Calculated properties

At the r²SCAN, with independent particles level, In9Cd4Ca11 (Cmmm) shows a k_film(365 nm) of 2.61 and a Re(ñ) of the film at 365 nm of 1.37.
According to anisotropic Eliashberg theory in r²SCAN, TiSc4N5 (I4/mmm) has a superconducting transition temperature from anisotropic Eliashberg theory in r2SCAN, including any correction for spin-orbit coupling of 12.6 K.
According to DFT (r2SCAN), the (111) facet of AlGd3O (Pm-3m) has an E_vac − EF of 3.53 eV.
At the DFT (r2SCAN) level, Sn10Lu11 (I4/mmm) shows a plasma frequency anisotropy ωp,mid/ωp,max along the principal axes of 1, an integrated solar absorptance A_sol of an optically flat surface of 47 %, a daylight transmittance at a film thickness of 10 nm of 22 %, a quasi-static Q_LSPR (−ε1/ε2) at 633 nm of 0.00, a reflectivity at 633 nm of 51 % and a polarised reflectance contrast ΔR at 633 nm of 8 points.
At the HSE06+D3 level, zircon-type VScO4 (I41/amd) shows a theoretical bandgap energy of 4.28 eV. In the lab, it shows an optical gap of 3.49 eV (77 K, lowest band of the luminescence excitation spectrum).
According to r²SCAN0, Ga2ZnO4 spinel has a theoretical bandgap energy of 5.73 eV.
At the DFT (r2SCAN) level, Mg3Ag3Ga8 (Immm) shows an ω_log (r2SCAN) of 10.6 meV, a clean-limit London penetration depth (r2SCAN) of 46 nm, a ξ0 (clean limit, r2SCAN) of 4064 nm and a λ⟨ω²⟩ (r2SCAN) of 83 meV².
According to Boltzmann equation in the hybrid HSE06, with Lu's mass set to 90, corundum-type Lu2S3 (temperature: 300, mass of: Lu, mass: 90.0) has a proportion of lattice thermal conductivity due to interband phonon tunnelling at room temperature (Boltzmann transport, HSE06, modified mass for one element) of 2.65 %, a HSE06-BTE ratio of four-phonon to total scattering for heat-conducting modes at room temperature, with the mass of one atomic species altered of 5.3 %, a phonon mean free path at 50% cumulative lattice thermal conductivity at room temperature (BTE, HSE06, one element's mass changed) of 66.8 nm, a κ_lat(300 K) along the a axis from the BTE with HSE06 force constants and mass substitution on one element of 6.33 W/(m K), a b-axis lattice thermal conductivity κ_lat at room temperature with mass substitution on one element (HSE06, phonon BTE) of 6.33 W/(m K) and a c-axis κL at room temperature (HSE06, phonon BTE, one element's mass modified) of 7.85 W/(m K).
According to GLLB-SC, Na5AsSe4Br2 (Amm2) has a theoretical offset of the lowest direct bandgap above the fundamental bandgap with the GLLB-SC functional of 0.03 eV.
At the HSE06, with a core hole level, Sr3Al2O6 (I4/mmm) shows a HSE06 range of O 1s core-level binding energies over all sites of 0.16 eV.
According to the Bethe-Salpeter equation (on r²SCAN's bands, from G0W0's gap), Cs3BiO3 (P213) has a theoretical optical gap (first bright exciton, based on the G₀W₀ band gap) of 3.94 eV.
According to r²SCAN with the gap of HSE06, with independent particles, NbCoSn (F-43m) has a k_film(248 nm) of 2.58 and a Re(ñ) of the film at 248 nm of 2.10.
At the hybrid DFT (HSE06) level, V2BiGdO8 (I-4m2) shows an average volume per atom of 14.0 Å³/atom.
At the r²SCAN+rVV10 level, Co7Fe3 (P4/mmm) shows an elastic shear modulus of 117 GPa and an elastic modulus of 296 GPa.
According to DFT (r2SCAN), Be2CaAs2 (P-3m1) has a ΔEf of -0.76 eV/atom.
According to Meep, on r²SCAN, Sn4CoMn (I4/m) has a photomask dense-line image contrast of 91.6 % and a reticle-induced offset in best focus between two pitches of 15.5 nm.